Simulation summary

Task: estimate the r2SCAN meta-GGA result for ordered GaTa0.25Nb0.75O4 (#121).
Answer: cell volume per atom 12.1 Å³ per atom

Task: estimate the DFT (PBE) result for a (11-20)-oriented film of NbCrC2 (~7 Å thick, indexed on the ordered crystal's axes, outermost Cr replaced by Al) (remark: doubtful).
Answer: average nearest-neighbor distance 2.025 Å, thickness t measured between outermost atomic centres 6.053 Å and distance from a substituted site to the nearest host atom in the film 1.977 Å

Q: What does DFT (PBEsol) give for SnGe5Se2Te4 (#8)?
A: The E_f is -0.17 eV/atom.

Task: estimate the PW91 result for a (110)-oriented surface of MoPt2-type Ni2V (10.3 Å thick film) (remark: doubtful: it includes the strain energy of another functional's geometry).
Answer: surface energy per unit area 2.21 J m-2

Task: estimate the DFT (PBEsol) result for Ti2TaNbNi4Al8 (Fmm2).
Answer: cell volume per atom 14.2 Å³ per atom

Q: What does optB88-vdW give for a two-dimensional structure of 1T-tantalum disulphide (#164) (4 layers thick)?
A: The electron work function is 5.35 eV.
When TaS2 (P-3m1) is measured, the work function is 5.2 eV.

Q: What does HSE06 hybrid DFT give for a (001)-oriented surface of cristobalite silicon(IV) oxide (#92) (8.8 Å thick film)?
A: The computed E_gap is 5.31 eV.
Experiment gives bulk SiO2 (quartz, P3121) a band gap of 9.0 eV (approximate).

Task: estimate the DFT (PBEsol) result for the (010) surface of TiNbO4 (Cmmm) (13.5 Å film).
Answer: average nearest-neighbor distance 1.939 Å, z_max − z_min of the slab's atomic positions 12.86 Å and closest atom–atom distance 1.806 Å

Q: What does DFT (PBEsol) give for Ta2ScYO8 (#1)?
A: The mean high-frequency relative permittivity is 5.118 and the direction-averaged n(0) is 2.262.

Task: estimate the DFT (PBE) result for a (001) film of Fe2NiO3 (about 13 Å thick, with Cu for the outermost Fe).
Answer: density of states within about 0.2 eV of the Fermi energy 0.489 states/eV per atom, spin polarization near the Fermi level -40.23 % and highest spin moment of any atom 3.779 Bohr magnetons

Task: estimate the DFT (PBE) result for the (110) surface of LaAu (Pm-3m) (15.8 Å film) (remark: doubtful: it includes the strain energy of another functional's geometry).
Answer: surface energy per unit area 0.83 J m-2

Task: estimate the DFT-LDA result for the (110) surface of KNaAu2 (P4/mmm) (5.3 Å film).
Answer: electron work function 3.20 eV